Calculated properties

[r2SCAN] CaIrP (P213), Au substituting for Ir, 1 in 8: lattice parameter along the a axis = 6.206 Å, mean dopant–neighbour distance over the 3 closest atoms = 2.396 Å, lattice volume change on a per-atom basis = 1.105 %
[PBEsol] SrNi4O8 (R-3m, #166), silicon substitutional on nickel (SiNi) (site 1 of 2), site fraction 1/8: lattice parameter along the a axis = 5.613 Å, unit cell dimension c = 17.34 Å, mean dopant–neighbour distance over the 6 closest atoms = 1.802 Å, lattice volume change on a per-atom basis = -2.622 %
[LDA] YAuIn (P-62m, #189), (10-10) facet, 13.2-Å-thick slab: DOS near E_F (about ±0.2 eV) = 0.674 states/eV per atom
[HSE12s] PdNiSn2 (P-3m1), (10-10) surface, 13.9 Å film: calculated VBM–CBM gap = 0.0 eV
[HSE06] Rh2Ni (P-3m1, #164), (10-10) facet, 9.1-Å-thick slab (remark: doubtful: the run may have ended in a false, metastable or unconverged electronic or spin state): DOS near E_F (about ±0.2 eV) = 0.538 states/eV per atom, degree of spin polarisation around E_F = -14.90 %, maximum local spin moment = 1.300 μ_B
[PBEsol+D3(BJ)] In3Si3PTe8 (P1), middle pair (remark: doubtful: it includes the strain energy of another functional's geometry): binding energy E_b of the defect pair (negative for attraction) = 0.061 eV
[v2-sregTM] IrNi5Cu2 (Immm, #71): net magnetic moment μ = 0.2 μB/atom
[PBEsol+D3(BJ)+SOC] AsSeCl (P3m1, #156), 2D form, thickness 1 layer: average electron effective mass = 0.19 mₑ
[r2SCAN] KBaTa2O6 (I4/mmm, #139), carbon substitutional on oxygen (CO), site fraction 1/18: substitution energy E_sub = 6.2 eV
[r2SCAN+rVV10] TaW3S2Se6 (Pmm2), Br substituting for Se (site 1 of 3), 1 in 12: substitution energy E_sub = 0.6 eV
[N12] delafossite PdCoO2: DOS near E_F (about ±0.4 eV) = 0.263 states/eV per atom
[HSE06] YPtAg2 (I4/mmm, #139), (100) facet, 4.0-Å-thick slab (remark: doubtful: it includes the strain energy of another functional's geometry): surface energy = 1.3 J/m2
[HSE12] 24R-SiC, oxygen substitutional on carbon (OC) (site 3 of 8), with 12.5% oxygen: calculated largest spacing between adjacent energy levels near the Fermi level = 0.987 eV, calculated energy gap between occupied and unoccupied states = 0.987 eV; vs measured: undoped SiC (24-layer polytype, R3m): band gap 2.73 eV (the lowest indirect exciton gap, at an unstated temperature)
[HSE06] Fe6BSi2 (P31m), neutral Si vacancy, 27-atom cell: DOS near E_F (about ±0.4 eV) = 0.275 states/eV per atom, degree of spin polarisation around E_F = -48.85 %, net spin magnetic moment per cell = 45.44 μ_B, maximum local spin moment = 2.977 μ_B
[PBEsol+DMFT] L12 Ni3Ge (Pm-3m): long-time d-shell moment in the paramagnet (maximum over sites) = 0.081 μ_B, largest instantaneous d-electron local moment = 1.005 μ_B, quasiparticle mass renormalization = 1.551
[SevenNet-l3i5 (machine-learned potential)] Pb3SSe2 (C2/c, #15): Hill-averaged shear modulus G_H = 22.09 GPa, Hill-averaged Young's modulus = 57.39 GPa, Voigt-Reuss-Hill Poisson ratio ν_VRH = 0.299, speed of sound (longitudinal, polycrystalline) = 3.157 km s⁻¹, polycrystalline shear wave velocity = 1.691 km s⁻¹, Debye temperature Θ_D from the average sound velocity = 182.8 K
[MS1] A15 Ti3Pt, palladium substitutional on platinum (PdPt), site fraction 1/8: DOS near E_F (about ±0.4 eV) = 1.187 states/eV per atom
[PBEsol] MnAu2Sn6 (Immm, #71), (110) facet, 11.1-Å-thick slab: DOS near E_F (about ±0.2 eV) = 0.498 states/eV per atom, degree of spin polarisation around E_F = -11.89 %, maximum local spin moment = 3.052 μ_B
[HSE06] SrSb2 (P2_1/m, #11), (010) facet, 10.8-Å-thick slab (remark: doubtful: it includes the strain energy of another functional's geometry): surface energy = 0.6 J/m2
[PBEsol] fluorite PaO2, (110) facet, 5.7-Å-thick slab: vacuum work function = 2.1 eV
[r2SCAN+rVV10] face-centered cubic Pd, (111) facet, 4.5-Å-thick slab (remark: doubtful: it includes the strain energy of another functional's geometry): surface energy = 1.8 J/m2; vs measured: Pd (fcc, Fm-3m): mean surface energy 2.1 J/m²
[PET-OMat-S (machine-learned potential)] Cd4Te2SSe (Cm, #8): V/N = 32 Å³/atom
[BEEF-vdW] IrRhAl2 (Fm-3m), (110) surface, 6.3 Å film: vacuum work function = 5.1 eV
[PBEsol] Ti2GaN (P6_3/mmc, #194): DOS near E_F (about ±0.2 eV) = 0.410 states/eV per atom